{"compound": "wurtzite SiGe", "method": "SevenNet-l3i5 (machine-learned potential)", "bulk modulus K [GPa]": 72}
{"compound": "TiZr₂Al", "space_group": "R-3m, No. 166", "method": "revPBE", "remark": "doubtful: it includes the strain energy of another functional's geometry", "formation energy per atom [eV/atom]": -0.17}
{"compound": "YScSi₂O₇", "space_group": "C2/m, No. 12", "method": "revTPSS", "remark": "doubtful: it includes the strain energy of another functional's geometry", "formation energy per atom [eV/atom]": -3.24}
{"compound": "fergusonite YNbO₄", "system": "-2.4% strain along the [100] axis, no transverse cell relaxation", "method": "PBE", "calculated minimum vertical band gap [eV]": 3.699, "observed": "unstrained YNbO4 (monoclinic fergusonite, C2/c): band gap = 4.55 eV (powder, UV-vis diffuse reflectance)"}
{"compound": "rhombohedral GeTe", "system": "(11-20) plane strained biaxially by -0.5%", "method": "SevenNet-0 (machine-learned potential)", "E_strained − E_unstrained [meV per atom]": 0.244, "half-trace of the in-plane stress tensor (compression negative) [GPa]": -0.282}
{"compound": "NiCu₂Zn", "space_group": "P4/mmm, No. 123", "system": "(001) plane strained biaxially by +0.8%", "method": "PBEsol", "mean atomic volume [Å³ per atom]": 11.5, "observed": "unstrained NiCu2Zn (P4/mmm): volume = 12.01 Å³/atom (diffraction)"}
{"compound": "Pb₂HfMnO₆", "space_group": "P4mm, No. 99", "method": "PBE+U", "largest on-site spin moment [μB]": 3.290}
{"compound": "theta-Al₂O₃", "system": "(001) plane strained biaxially by -1.5%", "method": "r2SCAN", "harmonic average of the effective mass of holes over crystal directions [m₀]": 4.028, "E_strained − E_unstrained [meV per atom]": 5.826, "half-trace of the in-plane stress tensor (compression negative) [GPa]": -6.535}
{"compound": "TiAl", "space_group": "P-6m2, No. 187", "system": "(0001) plane strained biaxially by +3%", "method": "PBE", "length of lattice vector a [angstrom]": 2.966, "c lattice constant [angstrom]": 4.555, "crystal density [g/cm^3]": 3.582, "⟨d_NN⟩ [angstrom]": 2.849, "distance from aluminum to the closest atom in its first coordination shell [angstrom]": 2.849, "longest Al bond length in the first coordination shell [angstrom]": 2.966, "observed": "unstrained TiAl (γ, P4/mmm): density = 3.7 g/cm³"}
{"compound": "LaNiAl3", "space_group": "I4mm", "method": "PBE", "formation energy per atom [eV/atom]": -0.56}
{"compound": "fcc Ni", "system": "treated as non-magnetic", "method": "LDA", "relative energy E_rel (FM-initialized state taken as zero) [meV per Ni atom]": 47.68}
{"compound": "PbHfO₃", "space_group": "Amm2, No. 38", "system": "(100) plane strained biaxially by +2.4%", "method": "MACE-MPA-0 (machine-learned potential)", "mean atomic volume [Å³ per atom]": 15.1, "observed": "unstrained PbHfO3 (Pbam): volume = 14.10 Å³/atom (100 K, diffraction)"}
{"compound": "Ga₂AlInO₆", "space_group": "R3, No. 146", "system": "pressure: 6 GPa", "method": "PBEsol", "mean atomic volume [Å³ per atom]": 9.8}
{"compound": "MgZnHf2O6", "space_group": "R3", "method": "PBE", "remark": "doubtful", "harmonic average of the effective mass of holes over crystal directions [m₀]": 2.146}
{"compound": "NbWSe₂Te₂", "space_group": "P3m1, No. 156", "method": "LDA", "remark": "doubtful", "electronic DOS in a window of about ±0.4 eV centered on the Fermi energy [states/eV per atom]": 0.481}
{"compound": "PbTiO₃", "space_group": "Pm-3m, No. 221", "system": "in the PbZrO₃ lattice", "method": "r2SCAN", "Hill-averaged Poisson ratio": 0.217, "v_L (polycrystal) [km/s]": 4.795, "speed of sound (shear waves, polycrystal) [km/s]": 2.884, "Debye characteristic temperature from elastic data [K]": 390.9, "observed": "unstrained PbTiO3 (tetragonal perovskite, P4mm): Poisson's ratio = 0.2; unstrained PbTiO3 (P4mm): Debye temperature = 337 K (polycrystal, calorimetric, specific heat)"}